Computed values

ordered PtNiSi₀.₅Ge₁.₅ in Pm, #6, -1.5% biaxial strain in the (010) plane
functional: SevenNet-0 (machine-learned potential)
volume: 15 Å³ per atom

Pb₃CdS₄ in R3̄m, #166
functional: PBE
volume: 25 Å³ per atom

B2 lithium bromide
functional: PBEsol
volume: 21 Å³ per atom
measured: LiBr (Fm-3m): volume 20.81 Å³/atom (diffraction)

D022 NbGa₃
functional: r2SCAN
volume: 16 Å³ per atom
measured: volume 15.69 Å³/atom (diffraction)

Cu₂AgSn in Fm3̄m, #225, +1.5% biaxial strain in the (001) plane
functional: MACE-MPA-0 (machine-learned potential)
volume: 16 Å³ per atom

Na2PtZn in P4/mmm
functional: SevenNet-l3i5 (machine-learned potential)
volume: 20 Å³ per atom

rock-salt lithium chloride in Fm3̄m, #225
functional: r2SCAN
remark: doubtful
volume: 17 Å³ per atom
measured: volume 17.00 Å³/atom (diffraction)

ordered Hf₀.₇₅Zr₀.₂₅O₂ in Pmm2, #25, +1.5% biaxial strain in the (010) plane
functional: PBEsol
volume: 11 Å³ per atom

Ce₂CoAgIn in Pmc2₁, #26, -2% biaxial strain in the (100) plane
functional: PBE
volume: 22 Å³ per atom

TaSe2 in P63/mmc
functional: optB88-vdW
volume: 23 Å³ per atom
measured: volume 21.58 Å³/atom (diffraction)

antimony in Pm3̄m, #221, at 1 GPa
functional: r2SCAN
volume: 29 Å³ per atom
measured: Sb (Pm-3m) at ambient pressure: volume 31.55 Å³/atom (diffraction)

ordered Ga₀.₅Al₀.₅P₀.₇₅As₀.₂₅ in Cm, #8
functional: GFN1-xTB (tight binding)
volume: 22 Å³ per atom